Calculated properties

We ran HISS on Cd5 S1 Se2 Te2 (space group #1) and found that its mean electron mass is 0.13 m_e.

When Ag2 Co1 Se4 Sn1 (space group #82) is calculated with PET-OMat-S (machine-learned potential) (remark: not the ground state), the volume is 26 Å³/atom.

We ran PET-MAD-S 1.6 (machine-learned potential) on Ge1 O8 Si1 Zr2 (space group #82) and found that its volume is 10 Å³/atom.

We ran DFT (PBEsol) on Ni1 P1 Sr1 (space group #187) and found that its energy of formation is -0.9 eV/atom.

We ran AM05 on Ag1 In2 Li1 S4 (space group #82) and found that its hole mass (harmonic mean over directions) is 0.606 m_e.

We ran WC on Al1 Ir1 Y1 (space group #189) and found that its volume is 19 Å³/atom.

When Ga3 In1 P3 Sb1 (space group #160) (-0.5% biaxial strain in the (0001) plane) is calculated with GFN1-xTB (tight binding), the lowest optical phonon at the zone centre (negative if imaginary) is 32.40 cm⁻¹.

We ran r2SCAN0+SOC on Bi2 S2 Te1 (space group #12) and found that its theoretical band gap is 1.3 eV.

We ran DFT (PBEsol) on K2HfF4BrCl (space group Cm) and found that its energy of formation is -2.9 eV/atom.

We ran SevenNet-0 (machine-learned potential) on Nb1 W3 (space group #71) (at 6 GPa) (remark: without LO-TO splitting) and found that its top optical phonon is 196 cm-1.

We ran DFT-LDA on Mg₃BN₃ (magnesium boronitride) (space group #123) (at 10 GPa) and found that its volume is 10 Å³/atom. In the lab, Mg3BN3 (P63/mmc) at ambient pressure shows a volume of 12.46 Å³/atom (diffraction).

We ran HSE06+BSE on CaMgSe2 (space group R3m) and found that its refractive index at 589 nm with excitons is 2.686.

We ran rigid-ion Morse (force field) on TiSiO₄ (titanium orthosilicate) (space group #65) (+3% shear strain between [010] and [001]) and found that its energy relative to the unstrained cell is 1.597 meV/atom and its shear stress is 1.866 GPa.

When Ba2 Lu2 O5 (space group #123) is calculated with DFT (r2SCAN), the lattice constant a is 4.307 Å, the lattice constant c is 8.329 Å, the density is 7.572 g/cm³, the mean distance to the nearest neighbour is 2.302 Å, the shortest distance from Ba to its first shell of neighbours is 2.791 Å and the longest distance from Ba to its first shell of neighbours is 3.217 Å.

When Be1 Hg2 Se5 Zn2 (space group #119) (-2.4% uniaxial strain along [100]) is calculated with hybrid DFT (HSE06), the theoretical smallest direct gap is 1.260 eV, the energy relative to the unstrained cell is 3.077 meV/atom and the uniaxial stress, positive in tension is -1.714 GPa.

When Ca2 Co3 Fe1 P2 Si2 (space group #5) (+1.2% biaxial strain in the (001) plane) is calculated with DFT (r2SCAN), the longest distance from Fe to its first shell of neighbours is 2.239 Å and the strain normal to the (001) plane is -0.458 %.

When SrAu3 (space group R-3m) (on the lattice of SrZn3) is calculated with DFT (r2SCAN), the mean distance to the nearest neighbour is 2.779 Å and the mean distance from the Au site to its 6 nearest neighbours is 2.815 Å.

We ran HSE12 on Mo4 Nb1 W1 (space group #35) and found that its volume is 16 Å³/atom.

We ran r2SCAN+D3(BJ) on Ag3 Mo1 Ru3 Ta1 (space group #187) and found that its density of states within about 0.2 eV of the Fermi level is 0.777 states/eV per atom.

We ran DFT (PBEsol) on C5 Ge1 Si5 Sn1 (space group #156) and found that its density of states within about 0.4 eV of the Fermi level is 0.127 states/eV per atom, its shear modulus (Hill average) is 75.27 GPa, its Young's modulus (Hill average) is 195.9 GPa, its elastic constant C11 is 289.2 GPa, its elastic constant C12 is 73.84 GPa and its elastic constant C13 is 98.99 GPa.

When Hf2 O1 Ti2 (space group #123) is calculated with BEEF-vdW, the volume is 16 Å³/atom.

We ran DFT (PBEsol) on Al1 Sc3 Si2 (space group #71) (+3.38% shear strain between [100] and [010]) and found that its lowest optical phonon at the zone centre (negative if imaginary) is 147.8 cm⁻¹.

We ran PET-OMat-S (machine-learned potential) on Pb1 S1 Se1 (space group #31) and found that its volume is 31 Å³/atom.

When Hf1 Pd6 Sn1 (space group #225) is calculated with DFT-LDA, the density of states within about 0.4 eV of the Fermi level is 0.189 states/eV per atom, the shear modulus (Hill average) is 88.44 GPa, the Young's modulus (Hill average) is 232.7 GPa, the highest zone-centre vibration of the computed cell is 229.8 cm⁻¹, the energy of mixing from Pd3Sn and Pd3Hf in the Pm-3m structure is 14.24 meV/atom and the Poisson's ratio (Hill average) is 0.315.